{"formula": "V3B4", "sg": "Immm", "case": "-1% uniaxial strain along [100]", "xc": "HISS", "volume per atom [Å³/atom]": 8.1, "experiment": "unstrained V3B4 (Immm): volume = 8.62 Å³/atom (295 K, diffraction)"}
{"formula": "In₂CuCa", "sg": "Cmcm", "case": "at 2 GPa", "xc": "DFT (r2SCAN)", "volume per atom [Å³/atom]": 21.4, "experiment": "In2CuCa (Cmcm) at ambient pressure: volume = 22.09 Å³/atom (diffraction)"}
{"formula": "CoFeCrGe", "sg": "F4̄3m", "xc": "DFT (PBEsol)", "remark": "doubtful", "volume per atom [Å³/atom]": 11.4}
{"formula": "Na₂BrF", "sg": "P4/mmm", "xc": "SCAN+rVV10", "volume per atom [Å³/atom]": 19.9}
{"formula": "Ru₄MoY₃", "sg": "P4/mmm", "xc": "hybrid DFT (HSE06)", "volume per atom [Å³/atom]": 18.0}
{"formula": "AuMo₂", "sg": "Fmmm", "xc": "EAM (force field)", "remark": "doubtful: it relaxed to a cell whose proportions differ from the given one's by over 8%", "volume per atom [Å³/atom]": 16.3}
{"formula": "A15 AuNb₃", "xc": "hybrid DFT (HSE06)", "volume per atom [Å³/atom]": 17.6, "experiment": "volume = 17.66 Å³/atom (diffraction)"}
{"formula": "Heusler AlCo₂Ti", "sg": "Fm3̄m", "case": "+1.2% biaxial strain in the (001) plane", "xc": "DFT (r2SCAN)", "volume per atom [Å³/atom]": 12.4}
{"formula": "Al₄GaN₅", "sg": "Imm2", "case": "+0.5% uniaxial strain along [100]", "xc": "DFT (r2SCAN)", "volume per atom [Å³/atom]": 10.6}
{"formula": "SnZn₂Se₄", "sg": "P4̄2m", "xc": "OFR2", "volume per atom [Å³/atom]": 24.9}
{"formula": "VHf₃N₄", "sg": "Pmmm", "xc": "r2SCAN+rVV10", "volume per atom [Å³/atom]": 11.1}
{"formula": "CaSiAs₂", "sg": "I4̄2d", "xc": "TPSS", "volume per atom [Å³/atom]": 24.1}
{"formula": "SrHfF6", "sg": "R-3m", "xc": "SevenNet-0 (machine-learned potential)", "volume per atom [Å³/atom]": 14.6, "experiment": "SrHfF6 (P21/c): volume = 15.94 Å³/atom (293 K, diffraction)"}
{"formula": "HfTa₄VC₆", "sg": "P3̄m1", "xc": "PET-OMAD-S (machine-learned potential)", "volume per atom [Å³/atom]": 10.8}
{"formula": "BaPt4Cd", "sg": "F-43m", "case": "+1% biaxial strain in the (001) plane", "xc": "DFT (PBEsol)", "volume per atom [Å³/atom]": 19.2}
{"formula": "BaSe₃", "sg": "C2/m", "xc": "DFT (PBEsol)", "volume per atom [Å³/atom]": 28.2, "experiment": "BaSe3 (P-421m): volume = 28.15 Å³/atom (diffraction)"}
{"formula": "Zr2CO", "sg": "R-3m", "case": "+1% uniaxial strain along [0001]", "xc": "HISS+SOC", "volume per atom [Å³/atom]": 12.5}
{"formula": "Hf₅NbC₆", "sg": "P3̄m1", "xc": "SG4", "volume per atom [Å³/atom]": 12.0}
{"formula": "SrAsH", "sg": "P2₁/m", "case": "+1.6% biaxial strain in the (010) plane", "xc": "DFT (r2SCAN)", "volume per atom [Å³/atom]": 22.9}
{"formula": "CdZn₂Ti₃", "sg": "Cmmm", "xc": "SOGGA", "volume per atom [Å³/atom]": 15.8}
{"formula": "ScSr₂O₄", "sg": "I4/mmm", "xc": "rMS-RPBEl", "volume per atom [Å³/atom]": 15.7}
{"formula": "scheelite-type ZrGeO₄", "case": "at 15 GPa", "xc": "rigid-ion Morse (force field)", "volume per atom [Å³/atom]": 10.0, "experiment": "ZrGeO4 (I41/a) at ambient pressure: volume = 10.41 Å³/atom (diffraction)"}
{"formula": "SnIn₂Rh₂", "sg": "P3̄m1", "xc": "PET-MAD-S 1.6 (machine-learned potential)", "volume per atom [Å³/atom]": 19.2}
{"formula": "YMg₂", "sg": "Fd3̄m", "xc": "DFT (PBEsol)", "volume per atom [Å³/atom]": 25.3, "experiment": "YMg2 (P63/mmc): volume = 25.47 Å³/atom (diffraction)"}